Computed values

Crystal, Space group, Case, Functional, Remark, Result, expt.
Bi2OS2, P4/nmm, -, r2SCAN+D3(BJ), -, volume per atom 21.7 Å3/atom, -
scheelite-type VScO4, No. 88, "Mn_V, on 1 of 4 sublattice sites", PBEsol+U, -, calculated largest Eg near the Fermi energy 1.510 eV; calculated HOMO-LUMO energy gap ΔEHL 1.510 eV, "undoped VScO4 (I41/amd): optical gap 3.49 eV (77 K, lowest band of the luminescence excitation spectrum)"
yttrium platinum telluride Y2PtTe, -, "(11-20) film, thickness ≈ 10 Å, indices referred to the ordered cell", DFT-PBEsol, -, calculated electronic band gap 0.00 eV, -
Ba4Zn3Al, Pmm2, -, DFT-PBEsol, -, calculated electronic band gap 0.00 eV, -
GaIn3BNP4, No. 8, -, PET-MAD-S 1.6 (machine-learned potential), -, G_Hill 42.28 GPa; Young's modulus E in the Hill approximation 108.8 GPa; Γ-point frequency of the computational cell's topmost phonon branch 851.9 1/cm; mixing enthalpy with respect to Cm Ga4BNP4 and Cm In4BNP4 52.63 meV atom⁻¹; ν_VRH 0.287; polycrystalline longitudinal sound velocity 5.383 km/s, -
YCaAsS, No. 160, -, r2SCAN+rVV10, -, volume per atom 24.0 Å3/atom, -
intermetallic Ti5RhPd4, No. 123, "(1 0 1) face, 8.4 Å thick layer", r2SCAN+D3(BJ), -, work function φ 3.88 eV, -
Zr3AlSe, Cmcm, -, DFT-PBEsol, -, ΘD (elastic) 357.0 K, -
D024 Pt3Zr, No. 194, "Hf_Zr (site 2 of 2), on 1 of 8 sublattice sites", r2SCAN+D3(BJ)-ATM, -, substitution energy E_sub -0.12 eV, -
magnesium rhodium bismuth oxide Mg2RhBiO6, No. 146, "Co_Rh, on 1 of 4 sublattice sites", r2SCAN+rVV10, doubtful: it includes the strain energy of another functional's geometry, substitution energy E_sub -0.38 eV, -
ordered Sc2Mg0.5Cd0.5S4, No. 216, -, DFT-PBEsol, -, volume per atom 21.4 Å3/atom, -
W3AgRh8, P1, close pair, vdW-DF3-opt1, doubtful: it includes the strain energy of another functional's geometry, defect pairing energy (negative when pairing is favourable) -0.115 eV, -
InLiI4O12, No. 2, "sheet, thickness of 2 layers", r2SCAN+D3(BJ), -, cleavage energy Ecl 0.59 J/m2, -
GaIn5P4As2, No. 156, "neutral O_i, supercell of 36 atoms", r2SCAN0, -, calculated largest Eg near the Fermi energy 2.080 eV; calculated HOMO-LUMO energy gap ΔEHL 2.080 eV, -
lanthanum gold oxide LaAuO, No. 129, "(1 0 1) face, 7.0 Å thick layer", HSE12s, -, calculated electronic band gap 0.99 eV, -
Ga6PAs3Sb2, No. 21, "neutral V_Sb, supercell of 24 atoms", hybrid DFT (HSE06), doubtful, total spin magnetic moment of the cell 0.500 μ_B; largest local magnetic moment (spin contribution) 0.089 μ_B, -
CuSiO3, No. 51, "Ge_O (2-fold site), on 1 of 24 sublattice sites", HSE06+D3(BJ), not the ground state; doubtful: it includes the strain energy of another functional's geometry, substitution energy E_sub 7.88 eV, -
lithium strontium silver oxide LiSr2AgO4, No. 123, "neutral O_i, supercell of 32 atoms", DFT (r2SCAN), -, displacement d_max of the most displaced host atom 0.292 Å, -
niobium selenide NbSe2, No. 194, "Ir_Nb (site 2 of 2), on 1 of 12 sublattice sites", rVV10, -, "near-Fermi-level density of states (DOS, window half-width ≈ 0.4 eV) 0.635 states/eV per atom", -
vanadium chromium iridium silicide VCrIrSi, No. 216, "(1 1 0) face, 8.2 Å thick layer", PET-OMat-S (machine-learned potential), -, surface energy per unit area 2.09 J/m2, -
indium gallium aluminum arsenide In4GaAl2As7, No. 160, "neutral V_Al (site 2 of 2), 42-atom simulation cell, with respect to the elemental phases", DFT-PBEsol, doubtful, ΔEf 3.03 eV, -
silver gold sulfide AgAuS2, No. 2, "Cd_Ag, on 1 of 9 sublattice sites", DFT-PBEsol, -, substitution energy E_sub -0.64 eV, -
thallium indium selenide TlInSe, -, "(100) film, thickness ≈ 11 Å, indices referred to the ordered cell", DFT-PBEsol, -, lattice constant a 4.194 Å; lattice parameter b 7.595 Å; nearest-neighbor distance averaged over all atoms 2.927 Å; geometric thickness (center to center of the outermost atoms) 8.750 Å, -
In4GeS3, No. 139, "(1 0 0) face, 5.6 Å thick layer", DFT (r2SCAN), -, surface energy per unit area 0.30 J/m2, -